DFT results

When In2Ga2AsSb3 (Imm2, #44) (P = 0.5 GPa) is calculated with r2SCAN+SOC, the DOS within ~0.2 eV of EF is 0.444 states/eV per atom.
We ran rev-vdW-DF2 on Sn2PI (Pmc21, #26) (under biaxial strain of -0.75% in the (100) plane) and found that its DOS at the Fermi level is 0.243 states/eV per atom, its ΔE vs. the undeformed cell is 0.355 meV per atom and its direction-averaged in-plane stress σip (positive for tension) is -0.242 GPa.
When rutile SnO2 (P42/mnm) (-1% biaxial strain in the (110) plane) is calculated with r2SCAN+SOC, the ΔE vs. the undeformed cell is 4.279 meV per atom and the direction-averaged in-plane stress σip (positive for tension) is -5.794 GPa.
When B2 TiRu (Pm-3m, #221) (+1.6% equibiaxial strain in (110), other strain components zero) is calculated with r²SCAN (remark: without LO-TO splitting), the ω_max(Γ) is 215 cm-1.
When a 2D slab of ScSbSeTe2 (in-plane εxx = εyy = +2.4%) is calculated with HSE06, the theoretical VBM–CBM gap is 1.19 eV.
When Ge3SiO8 (Cmmm, #65) (+3% equibiaxial strain in (001), other strain components zero) is calculated with rigid-ion Morse (force field), the ΔE vs. the undeformed cell is 27.53 meV per atom and the direction-averaged in-plane stress σip (positive for tension) is 14.42 GPa.
We ran GGA-PBE on Fe2PBi (P-6m2, #187) (P = 7.5 GPa) (remark: doubtful) and found that its total magnetic moment per atom is 0.46 μB/atom.
When LiMgGa2Ge2 (P3m1, #156) (+6.75% [0001]/[1-100] shear strain) is calculated with GGA-PBEsol, the average nearest-neighbor distance is 2.654 angstrom, the minimum first-shell distance around Li is 2.761 angstrom and the maximum first-shell Li–neighbour separation r_max is 3.318 angstrom.
When Pd4Al3Ga (R3, #146) is calculated with SCAN (remark: doubtful: it includes the strain energy of another functional's geometry), the ΔEf is -0.98 eV atom⁻¹.
When B1 InN is calculated with GFN1-xTB (tight binding), the average volume per atom is 14.4 Å^3/atom. Experimentally, InN (P63mc) has a volume of 15.39 Å³/atom (diffraction).
When MgZnO2 (Cm, #8) (P = 6 GPa) is calculated with GGA-PBEsol, the average volume per atom is 11.3 Å^3/atom.
When CsTaS3 (P63mc, #186) (under biaxial strain of +1% in the (0001) plane) is calculated with HSE06@PBE, the theoretical VBM–CBM gap is 1.32 eV.
We ran PW91 on LiAg2Sn (Pm-3m, #221) (remark: doubtful: it includes the strain energy of another functional's geometry) and found that its ΔEf is -0.18 eV atom⁻¹.
When CdZnO2 (P3m1, #156) (using the MgZnO2 cell parameters) is calculated with LDA (remark: without LO-TO splitting), the ω_max(Γ) is 672 cm-1.
When NiAs-type NiTe is calculated with GGA-PBEsol, the average volume per atom is 17.7 Å^3/atom. Experiment gives it a volume of 18.15 Å³/atom (diffraction).
We ran EAM (force field) on Fe2PtNi9 (Cmmm, #65) (under uniaxial strain of -0.8% in the [100] direction) and found that its average volume per atom is 11.1 Å^3/atom.
When SnHfO4 (I41/a) (on the lattice of SnGeO4) is calculated with GGA-PBEsol, the electron effective mass m* is 0.41 m₀.
We ran GGA-PBEsol on RbY2CuS4 (Cmcm, #63) (remark: doubtful) and found that its average high-frequency dielectric constant is 6.669.
When ZrC (Fm-3m, #225) (using the TaC cell parameters) is calculated with GGA-PBE, the K0 is 386 GPa. When unstrained ZrC (cubic, Fm-3m) is measured, the bulk modulus is 223 GPa (293 K, polycrystal average from single-crystal data).
When Zn2SSe (F-43m, #216) is calculated with GGA-PBEsol (remark: doubtful: it includes the strain energy of another functional's geometry), the ΔEf is -0.72 eV atom⁻¹.
When wurtz-stannite Li2CdSnS4 (under biaxial strain of +3.6% in the (001) plane) is calculated with rev-vdW-DF2, the reciprocal of the direction-averaged inverse hole effective mass is 0.571 m₀.
When Mg3ZnS4 (C2/m, #12) (under biaxial strain of -2.4% in the (010) plane) is calculated with HSE06@PBE, the theoretical direct gap Eg,dir is 2.943 eV.
We ran LDA on AgZn (Pm-3m, #221) (using the MnZn cell parameters) and found that its DOS within ~0.2 eV of EF is 0.207 states/eV per atom and its Fermi velocity averaged over the Fermi surface is 14.91 10⁵ m/s.
When cubic perovskite SrNbO3 (Pm-3m) is calculated with MS2, the DOS within ~0.2 eV of EF is 0.247 states/eV per atom.
We ran MACE-MPA-0 (machine-learned potential) on AlNbC2 (P-6m2) and found that its lowest optical-branch frequency at the BZ center (negative for an imaginary mode) is -57.10 cm-1.
We ran GGA-PBEsol on Chevrel-phase LiMo6Se8 (R-3) (+3% uniaxial strain along [1-100]) and found that its average volume per atom is 19.9 Å^3/atom.
We ran HSE06@PBE on a 2D slab of CdSn5O6 and found that its theoretical VBM–CBM gap is 2.38 eV.
We ran optB88-vdW on SnSiGe2 (Cm, #8) (under biaxial strain of -3% in the (100) plane) and found that its theoretical VBM–CBM gap is 0.00 eV.
We ran PET-OMAD-S (machine-learned potential) on AuCu3Sn4 (P-6m2, #187) and found that its ΔEf is -0.11 eV atom⁻¹.
We ran r2SCAN+D3(BJ) on delta1-MoN and found that its average volume per atom is 10.0 Å^3/atom. In experiments on MoN (P63mc), the volume is 10.01 Å³/atom (diffraction).
When In2Al3PAs4 (Cm, #8) is calculated with r²SCAN, the reciprocal of the direction-averaged inverse hole effective mass is 0.401 m₀.
We ran GGA-PBEsol on Cd2ZnSeTe2 (Imm2) (+2% biaxial strain in the (100) plane) and found that its ΔE vs. the undeformed cell is 5.587 meV per atom and its direction-averaged in-plane stress σip (positive for tension) is 1.556 GPa.